How well do first-principles methods describe Gd2Cl3 (C2/m)?

Curie-Weiss temperature: experiment: -180 K; -166 K | calculated: r2SCAN+rVV10 -362 K
Volume: experiment: 26.74 Å³/atom (diffraction) | calculated: GGA-PBE 28.6 Å³/atom; r²SCAN 27.44 Å³/atom; r2SCAN+rVV10 26.57 Å³/atom
Band gap: experiment: 0.85 eV (from slope of log resistivity vs 1/T, resistivity versus temperature) | calculated: GGA-PBE 0.23 eV; r2SCAN+rVV10 0.66 eV; HSE 1.14 eV; r²SCAN 0.70 eV